Calculated properties

Calculations on Hf5Ti3Mo6 in Pm with BEEF-vdW (remark: doubtful: it includes the strain energy of another functional's geometry) yield a formation energy per atom of 0.05 eV/atom.
When unstrained In3S4 (Fd-3m) is measured, the volume is 22.02 Å³/atom (diffraction). Calculations on In3S4 in Cmmm, orthorhombic (-2% [010] uniaxial strain) with r2SCAN yield an atomic volume of 22.5 Å³/atom.
Calculations on Al2SbBi in R-3m, rhombohedral with PBEsol yield a bulk modulus K of 62 GPa.
With rev-vdW-DF2, we obtain for GeSn3S6Te2 in P3m1 an atomic volume of 24.3 Å³/atom.
With MACE-MPA-0 (machine-learned potential), we obtain for BiIn2Sr2 in Cmmm, orthorhombic (remark: doubtful: it relaxed to a cell whose proportions differ from the given one's by over 8%) a lowest ω_opt(Γ) (< 0 if imaginary) of 30.20 1/cm.
Calculations on GaTi4C3 in P6_3/mmc, hexagonal (-2% (0001) biaxial strain) with PET-OMAD-S (machine-learned potential) yield a strain energy per atom of 11.41 meV/atom and an average in-plane normal stress (+ tensile, − compressive) of -7.863 GPa.
Calculations on CuCo3Mo3 in R3m, rhombohedral (at 16 gigapascals) with EAM (force field) yield an atomic volume of 12.6 Å³/atom.
With HSE06, we obtain for GaNa3I4 in I4/mmm, tetragonal (-3% [110] uniaxial strain) a mean ε_trans of 0.741 %.
With HSE06+D3, we obtain for SiSe2 in P-3m1 (-1% uniaxial strain along [11-20]) a computed minimum vertical band gap of 1.910 eV, a strain energy per atom of 1.030 meV/atom and a σ (uniaxial, tension positive) of -1.680 GPa.
With PBEsol, we obtain for IrRhCoCu in P3m1 an atomic volume of 12.7 Å³/atom.
With r²SCAN+rVV10, we obtain for Os2YGeP in I4mm, tetragonal a computed bandgap of 0.00 eV.
With r2SCAN, we obtain for Zn2Ni9Fe in P4/mmm, tetragonal (-2% (001) biaxial strain) a mean density of states in a window of roughly ±0.4 eV centred on E_F of 0.728 states/eV per atom, a spin polarization near the Fermi level of -49.78 % and a maximum spin magnetic moment on a single atom of 3.064 μ_B.
With PBEsol+SOC, we obtain for Ir3Fe in Pm-3m, cubic (-1.6% [001] uniaxial strain) a mean density of states in a window of roughly ±0.4 eV centred on E_F of 1.094 states/eV per atom, a maximum spin magnetic moment on a single atom of 2.219 μ_B and a maximum absolute local orbital moment of 0.097 μ_B.
Calculations on SrTlF3 in Pm-3m, cubic with HSE06 (remark: doubtful: two programs disagree under PBEsol) yield an atomic volume of 21.4 Å³/atom.
With HSE06, we obtain for Pb2MgSe3 in Immm an atomic volume of 26.5 Å³/atom.
With WC, we obtain for MnNi3Lu2Ge4 in P-4m2, tetragonal a mean density of states in a window of roughly ±0.2 eV centred on E_F of 0.558 states/eV per atom, a spin polarization near the Fermi level of 9.98 % and a maximum spin magnetic moment on a single atom of 2.381 μ_B.
With PET-OMat-S (machine-learned potential), we obtain for AlAu3Mn2 in P4mm, tetragonal a Hill-averaged shear modulus G_H of 20.84 GPa, a Young's modulus (Voigt–Reuss–Hill average) of 58.69 GPa, an elastic tensor component C11 of 107.7 GPa, an elastic tensor component C12 of 106.1 GPa, an elastic tensor component C13 of 89.76 GPa and an elastic tensor component C33 of 194.7 GPa.
With optB88-vdW, we obtain for InGaSeTe in P-6m2 a computed bandgap of 0.00 eV.
With PET-MAD-S 1.6 (machine-learned potential), we obtain for PdCs2F6 in Fm-3m, cubic a formation energy per atom of -2.38 eV/atom.
With PBEsol, we obtain for NbGeC2 in P3m1, trigonal an atomic volume of 13.0 Å³/atom.
With HISS, we obtain for C8H5NiS5 in P21 (at 6 GPa) a net spin moment of 0.05 Bohr magnetons per atom.
Calculations on Bi3SbS3 in P2_1/m, monoclinic (+1% (100) biaxial strain) with PBEsol yield an electron effective mass m* of 0.10 m_0.
With r²SCAN-L, we obtain for Pt6CrHf in P4/mmm, tetragonal a mean density of states in a window of roughly ±0.2 eV centred on E_F of 0.959 states/eV per atom, a spin polarization near the Fermi level of 43.49 % and a maximum spin magnetic moment on a single atom of 3.293 μ_B.
With HSE06, we obtain for PbSn3Ru2 in Fmm2, orthorhombic a computed bandgap of 0.00 eV.